With DD-r²SCANH with spin-orbit coupling, we obtain for Cd2Ge3O8 in No. 12 a computed electronic band gap of 4.82 eV.
With r2SCAN meta-GGA, we obtain for TbAgTe2 in No. 113 (remark: 4f levels left out) a computed electronic band gap of 1.11 eV.
Calculations on BeV2O6 in C2 with r2SCAN meta-GGA yield a computed electronic band gap of 2.86 eV.
With r²SCAN+D4, we obtain for NbS2F2 in No. 2 a computed electronic band gap of 1.81 eV.
With HSE06 hybrid DFT, we obtain for LiZnVO4 (lithium zinc vanadate) in No. 146 a computed electronic band gap of 5.03 eV.
With r²SCAN+rVV10, we obtain for Bi4SnS7 in No. 164 a computed electronic band gap of 0.79 eV.
With DD-r²SCANH with spin-orbit coupling, we obtain for ThPtSn in No. 216 a computed electronic band gap of 0.92 eV.
Calculations on TmAg2SbS4 in C2 with HSE06 hybrid DFT (remark: 4f levels left out) yield a computed electronic band gap of 1.53 eV.
With HSE06 hybrid DFT, we obtain for HfZrSe4S2 in No. 6 a computed electronic band gap of 1.16 eV.
Calculations on NbNi5Ga4 in P-3m1 with r2SCAN meta-GGA yield a computed electronic band gap of 0.00 eV.
Calculations on scheelite-type lutetium arsenate with DD-r²SCANH with spin-orbit coupling yield a computed electronic band gap of 7.22 eV.
Calculations on Pb3Ti2O7 in Cmc21 with r²SCAN+rVV10 yield a computed electronic band gap of 2.64 eV.
With r2SCAN meta-GGA, we obtain for ZrNi2Ga5 in No. 139 a computed electronic band gap of 0.00 eV.
With r2SCAN meta-GGA, we obtain for orthorhombic magnesium silicon nitride in No. 33 a computed electronic band gap of 4.76 eV. When it is measured, the band gap is 5.6 eV (wurtzite-type superstructure, orthorhombic, powder, X-ray absorption and emission spectroscopy).
With r²SCAN+U+rVV10, we obtain for InCrO3 in No. 148 a computed electronic band gap of 2.27 eV.
Calculations on V3O6(PO4) in No. 81 with r²SCAN+rVV10 yield a computed electronic band gap of 1.90 eV.